We ran PET-OMAD-S (machine-learned potential) on BaPbIn₂N₂ [Imma, no. 74] and found that its V/N is 22 Å^3/atom.
We ran DFT-PBEsol on CaO [P63/mmc] and found that its V/N is 16 Å^3/atom. Experimentally, CaO (Fm-3m) has a volume of 13.95 Å³/atom (298 K, diffraction).
We ran optB88-vdW on Li₂MgSnSe₃S [P1, no. 1] and found that its V/N is 26 Å^3/atom.
We ran HSE12s on Ga2PSb [C2/m] and found that its V/N is 20 Å^3/atom.